Simulation summary

Calculations on CaMg2Bi2 (space group P-3m1, trigonal) with hybrid DFT (HSE06) yield a calculated smallest direct gap of 1.07 eV and a calculated E_gap with SO coupling of 0.45 eV.

Calculations on Sc4Sb3Se (space group R-3m, rhombohedral) with DFT (r2SCAN) yield a bulk modulus K of 73 GPa.

With DFT (r2SCAN), we obtain for TlIn7(AsF6)8 (space group R-3) a volumetric mass density of 4.32 g/cm3, a ΔE vs. competing phases of 249 meV per atom and a cohesive energy per atom of 3.54 eV/atom.

Calculations on the P(Cr) defect in KLaCr2O8 (space group P21/c, monoclinic) with the study of a defect (r2SCAN, against HSE06's band edges) yield a ΔEf of the defect at midgap under optimal growth conditions for its formation of 1.89 eV.

With DFT (r2SCAN), we obtain for NaTa3O8 (space group P21/c) a bulk modulus K of 127 GPa.

Calculations on Mn5GeSi2 (space group Amm2, orthorhombic) (double counting: fixed, kelvin: 600) with r2SCAN+DMFT at 600 K with a fixed double counting, paramagnetic yield an Eg (DMFT, paramagnetic) of 0.0 eV and a largest instantaneous local magnetic moment along one axis from DMFT of 2.95 μ_B.

With r2SCAN+rVV10, we obtain for Bi2GeTe4 (space group R-3m, rhombohedral) an E_exf of 19.1 meV Å⁻² and an exfoliation energy E_exf (dispersion term omitted) of 4.35 meV Å⁻².

Calculations on the Cs2SiAs2 (010) surface (space group Ibam, orthorhombic) (atoms: as cut) with band alignment in G0W0 (on r2SCAN's bands) yield a G0W0 ionization potential of 3.03 eV and an electron affinity from one-shot GW of 0.77 eV.

Calculations on the BaGdO3 (01-12) surface (space group R-3c, rhombohedral) with r2SCAN+rVV10 yield a surface energy per unit area of 0.8 J/m^2.

Calculations on ScNiB3 (space group Cmcm, orthorhombic) with DFT (r2SCAN) yield a magnetization M of 0.0 Bohr magnetons per atom.

Calculations on ScGaO3 (space group P63cm) with r2SCAN+rVV10 yield an elastic shear modulus of 93 GPa and an elastic modulus (E) of 241 GPa.

Calculations on Cu8Hg3WSi4Te8Se8 (space group C2, monoclinic) with r2SCAN+rVV10 (remark: the magnetic order is undecided) yield a magnetization M of 0.1 Bohr magnetons per atom.

With DFT (r2SCAN), we obtain for NaF (space group F-43m, cubic) a V/N of 16 Å³ per atom. As measured, NaF (Fm-3m) has a volume of 12.44 Å³/atom (303 K, diffraction).

With a hydrogen-like model (on r2SCAN's band mass), we obtain for the Ge(Ga) defect in β-Ga2O3 (remark: a hydrogen-like estimate) a donor ionisation energy EC − ED calculated with HSE06 of 0.03 eV and a deepest defect level from the nearest band edge (HSE06) of 0.03 eV.

Calculations on the Ti4As3 (100) surface (space group I-43d, cubic) with DFT (r2SCAN) yield a work function Φ of 4.2 eV.

Calculations on the Fe2CoSn3 (041) surface (space group Cmmm, orthorhombic) with DFT (r2SCAN) yield a surface energy per unit area of 1.1 J/m^2.

With DFT (r2SCAN), we obtain for Hf14ZrVO32 (space group P1, triclinic) (remark: the magnetic order is undecided) a maximum local magnetic moment of 0.81 μ_B, a μ_0M_s of 0.02 T and an energy gain of the FM state over the most stable alternative spin configuration of 0.0 meV per magnetic atom.

Calculations on Zr2Mo2C3 (space group C2/m, monoclinic) with r2SCAN, for its lowest face yield a surface formation energy per unit area of 1.89 J/m^2 and a Φ of 3.74 eV.

With DFT (r2SCAN), we obtain for Ac2Al3Si (space group Pmm2) a ΔE_Cl* (r2SCAN) of -2.433 eV.

Calculations on double perovskite Sr2ScTaO6 (space group P21/c, monoclinic) with hybrid DFT (HSE06) yield a calculated band gap Eg of 5.1 eV.

Calculations on Y18AgCu5Si6S42 (space group R3, rhombohedral) with r2SCANh yield a heat of formation of -1.8 eV/atom.

With DFT (r2SCAN), we obtain for the (111) surface of Nb2Al3 (space group Fdd2) a surface energy per unit area of 2.0 J/m^2.

With RPA, on RPBE's structures, we obtain for the VRu4Si3 (110) surface (space group Im-3m, cubic) (sites: 1) a RPA adsorption energy of H of -0.70 eV.

With DFT (r2SCAN), we obtain for Cu3Pb (space group P63/mmc) a magnetization M of 0.0 Bohr magnetons per atom.

Calculations on Sr3GaN3 (space group P63/m, hexagonal) with r2SCAN+rVV10 yield an elastic shear modulus of 43 GPa and an elastic modulus (E) of 107 GPa.

Calculations on VI2Br (space group C2/m, monoclinic) with hybrid DFT (HSE06) yield a calculated band gap Eg of 1.4 eV.

Calculations on ordered GeSe0.875S0.125 (space group P-1, triclinic) with DD-r2SCANH with spin-orbit coupling yield a calculated band gap Eg of 1.4 eV.

With r2SCAN+rVV10, we obtain for Ba2YCu3O7 (space group Pmmm) a magnetization M of 0.0 Bohr magnetons per atom.

Calculations on the (11-1) surface of Bi15SbO24 (space group P1) with DFT (r2SCAN) yield a surface energy per unit area of 0.2 J/m^2.

Calculations on the Zr(Nb) defect in CaNbO4 (space group P-1, triclinic) with r2SCAN, against HSE06's band edges yield a min(ET − EV, EC − ET) for the deepest defect level of 1.48 eV and an acceptor level above the VBM of 1.48 eV.

Calculations on TbCd3 (space group P63/mmc, hexagonal) with DFT (r2SCAN) yield a heat of formation of -0.3 eV/atom.

With DFT (r2SCAN), we obtain for the Y5Si6 (010) surface (space group Cmmm, orthorhombic) a surface energy per unit area of 1.1 J/m^2.